DFT results

Task: estimate the PET-MAD-S 1.6 (machine-learned potential) result for Ti3ZrO8 in Pm (-1.2% uniaxial strain along [010]).
Answer: mean atomic volume 12 Å3/atom

Q: What does HSE06 give for Zn3Hg2Te5 in R3m?
A: The theoretical minimum direct energy gap is 0.971 eV.

Q: What does r2SCAN give for high-temperature WLa2O6?
A: The longest O–neighbour distance in the first coordination sphere is 2.626 Å.

Task: estimate the rev-vdW-DF2 result for 1T-MoS2 in P-3m1 (at 2 GPa).
Answer: mean atomic volume 17 Å3/atom
In the lab, MoS2 (R3m) at ambient pressure shows a volume of 17.68 Å³/atom (diffraction).